Computed values

| crystal | symmetry | method | remark | volume [Å³/atom] | experiment |
|---|---|---|---|---|---|
| In4Se3S | Cm | PBE+D3(BJ) | - | 29 | - |
| La3Ag2Au2Sn4 | Imm2 | PET-MAD-S 1.6 (machine-learned potential) | - | 25 | - |
| Heusler Ni$_2$MnSn | - | PBE | - | 14 | volume = 13.91 Å³/atom (diffraction) |
| Bi$_2$Te$_2$Se | R-3m | SevenNet-l3i5+D3(BJ) (machine-learned potential) | - | 32 | - |
| Sn$_2$GeSi | R3m | PET-OMAD-S (machine-learned potential) | - | 28 | - |
| Zn$_2$Zr$_4$NiPdIn$_2$ | Amm2 | PBE | - | 19 | - |
| SnSi3O8 | C2/m | PBE | - | 9 | - |
| CdHgSTe | P3m1 | r²SCAN | - | 30 | - |
| CdZn | P-6m2 | revPBE | - | 19 | - |
| In$_4$Ga$_2$As$_3$P$_3$ | P1 | LDA | - | 24 | - |
| In4Al3GaP4As4 | P1 | PBEsol | - | 24 | - |
| InGa$_2$Al$_2$Sb$_5$ | R3m | PBEsol | - | 30 | - |
| SiC$_3$O$_8$ | C2 | MACE-MPA-0 (machine-learned potential) | - | 9 | - |
| SiSn | Pmma | GFN1-xTB (tight binding) | - | 27 | - |
| HfVSe$_4$ | P2/m | PBE+D3(BJ) | - | 21 | - |
| PbSnBr$_6$ | R3 | PET-OMAD-S+D3(BJ) (machine-learned potential) | - | 31 | - |
| Pb$_2$RuFeO$_6$ | Fm-3m | PBE | not the ground state | 13 | - |
| Mg$_2$Mn$_3$O$_8$ | C2/m | MACE-MPA-0 (machine-learned potential) | - | 11 | - |
| HfZrSn2S8 | Pm | r2SCAN+D3(BJ) | - | 23 | - |
| ThCr2Si2-type LaCo2P2 | I4/mmm | PBEsol | - | 15 | - |
| SnSe2 | Fdd2 | r²SCAN | - | 32 | SnSe2 (P-3m1): volume = 25.73 Å³/atom (diffraction) |
| Li | Fm-3m | AM05 | - | 21 | volume = 21.35 Å³/atom (diffraction) |
| ZnCdAl$_4$Se$_8$ | C2 | PBEsol | - | 24 | - |
| CsTiBr3 | P63/mmc | SCAN | doubtful | 32 | volume = 32.27 Å³/atom (diffraction) |
| InGaTe2 | R3m | MACE-MPA-0+D3(BJ) (machine-learned potential) | - | 31 | - |
| Sc2InN3 | I4/mmm | PBEsol | - | 12 | - |
| HfSn$_3$Se$_8$ | P-3m1 | PBE+D3(BJ) | - | 25 | - |
| BaPbTi$_2$O$_6$ | I4mm | MACE-MPA-0 (machine-learned potential) | - | 14 | - |
| InGa$_2$Al$_2$As$_5$ | I-4m2 | PET-OMAD-S (machine-learned potential) | - | 24 | - |
| CrTaC$_2$ | P-6 | r2SCAN+rVV10 | - | 11 | - |
| Na$_3$LiBr$_3$Cl | R3m | PBE | - | 32 | - |
| 3R-CaSi2 | R-3m | SevenNet-0 (machine-learned potential) | - | 23 | CaSi2 (P-3m1): volume = 22.25 Å³/atom (diffraction) |